Calculated properties

At the PBEsol level, the Ru-Rh compound Ru2Rh [P-3m1] shows a volume of 13.4 Å³ per atom.
According to MEAM (force field), rock-salt NbC [Fm-3m] (remark: without LO-TO splitting) has a highest zone-center phonon of 530 cm⁻¹. As measured, NbC (Fm-3m) has a zone-centre TO phonon of 17 THz, or 567 cm⁻¹ (zone-centre optical mode, TO and LO not distinguished).
At the HSE06 level, the beryllium telluride BeTe [F-43m] (uniaxial [111] strain of +1%) shows a calculated band gap of 2.59 eV. Experimentally, unstrained BeTe (zinc blende, F-43m) has a band gap of 2.8 eV (300 K, indirect, optical reflection).
At the LDA level, zincblende HgS shows a bulk modulus of 67 GPa. Measurements on HgS (phase not stated) find a bulk modulus of 68.6 GPa.
At the PBE+D3(BJ) level, ordered Mg0.25Zn0.75Se [I-42m] (remark: doubtful: it includes the strain energy of another functional's geometry) shows a formation energy of -0.79 eV per atom.
According to PBEsol, rhombohedral AlLaO3 (under biaxial strain of +0.5% in the (0001) plane) has an energy relative to the unstrained cell of 0.710 meV/atom and a mean in-plane stress, positive in tension of 2.190 GPa.
According to WC, half-Heusler ScPdSb [F-43m] has a calculated band gap of 0.29 eV. As measured, it has a band gap of 0.23 eV.
According to PBE+D4, zincblende BP [F-43m] ([110], [001] shear strain component = +1.12%) has a calculated smallest direct gap of 3.290 eV. In experiments on BP (F-43m), the smallest direct gap is 4.25 eV (film, photo- and electroreflectance).
According to PBEsol, zincblende AlSb (uniaxial [110] strain of -3%) has a density of 4.301 g/cm³, a mean distance to the nearest neighbour of 2.643 Å, a shortest distance from Al to its first shell of neighbours of 2.643 Å, a longest distance from Al to its first shell of neighbours of 2.662 Å and a mean transverse strain of 0.764 %. As measured, unstrained AlSb (F-43m) has a density of 4.3 g/cm³.
At the HSE06@PBE level, berndtite (S2Sn) [P-3m1] (uniaxial [1-100] strain of -0.75%) (remark: doubtful: the step to a band edge, which was taken from another method's bands, may not hold here) shows a calculated band gap of 2.01 eV. In experiments on unstrained S2Sn (P-3m1), the band gap is 2.14 eV (300 K, optical absorption).
At the PBE level, the cadmium zinc telluride Cd2ZnTe3 [I-4m2] (remark: without LO-TO splitting) shows a highest zone-center phonon of 169 cm⁻¹.
According to PBEsol, YTe [P-6m2] has a density of states within about 0.2 eV of the Fermi level of 1.319 states/eV per atom, a mean Fermi velocity of 2.731 10⁵ m/s, a shear modulus (Hill average) of 38.44 GPa, a Young's modulus (Hill average) of 96.63 GPa, an elastic constant C11 of 92.25 GPa and an elastic constant C12 of 44.68 GPa.
At the PBE level, fluorite-type F2Sr (at a pressure of 6 GPa) shows a volume of 15.6 Å³ per atom. Experimentally, F2Sr (Fm-3m) at ambient pressure has a volume of 15.54 Å³/atom (diffraction).
At the PBEsol level, the magnesium oxide MgO [Fm-3m] (at a pressure of 3 GPa) shows a hole mass (harmonic mean over directions) of 0.847 m_e, a shear modulus (Hill average) of 131.9 GPa, a Young's modulus (Hill average) of 314.2 GPa, an elastic constant C11 of 318.9 GPa and an elastic constant C12 of 95.17 GPa. Experimentally, MgO (Fm-3m) at ambient pressure has a C11 of 291 GPa (single crystal) and a C12 of 95.36 GPa. Experimentally, MgO (periclase, Fm-3m) at ambient pressure has a shear modulus of 130.8 GPa (single crystal, 298 K, Hill average from single-crystal moduli). Experimentally, MgO (rock-salt, Fm-3m) at ambient pressure has a Young's modulus of 300 GPa.
At the r²SCAN+rVV10 level, ZnO [F-43m] (+0.75% biaxial strain in the (001) plane) shows an energy relative to the unstrained cell of 0.416 meV/atom and a mean in-plane stress, positive in tension of 0.760 GPa.
At the PET-OMAD-S (machine-learned potential) level, β-O2Pb shows a volume of 14.3 Å³ per atom. In experiments on it, the volume is 13.88 Å³/atom (diffraction).